Computed values

We ran hybrid DFT (HSE06) on MgFeNi2C in P4/mmm, tetragonal and found that its calculated E_gap is 0.00 eV.
When the (11-20) surface of Zn3S2Te in P3m1 (5.9 Å film) is calculated with DFT (PBEsol), the calculated E_gap is 1.92 eV.
We ran r2SCAN+SOC on a (10-10)-oriented surface of Pt3Cu2 in P-3m1, trigonal (film 9.4 angstroms in thickness) and found that its calculated E_gap is 0.00 eV.
We ran PBEsol+DMFT on NbAu2 in Cmmm and found that its calculated E_gap is 0.00 eV.
We ran N12 on a (1 0 0)-oriented surface of BaAuZnGa2 in I-4m2, tetragonal (film 6.9 angstroms in thickness) and found that its calculated E_gap is 0.00 eV.
We ran HISS+SOC on HfRuPtSi2 in I-4m2, tetragonal and found that its calculated E_gap is 0.00 eV.
When a (1 1 0)-oriented surface of YAlC in Cmcm, orthorhombic (film 9.7 angstroms in thickness) is calculated with DFT (PBEsol), the calculated E_gap is 0.00 eV.
Measurements on InAs0.50Sb0.50 (alloy, zinc blende, F-43m) find a band gap of 0.11 eV (film, 5 K, magneto-infrared transmission). We ran DFT (PBEsol) on the (010) surface of In2AsSb in C2/m (10.1 Å film) and found that its calculated E_gap is 0.00 eV.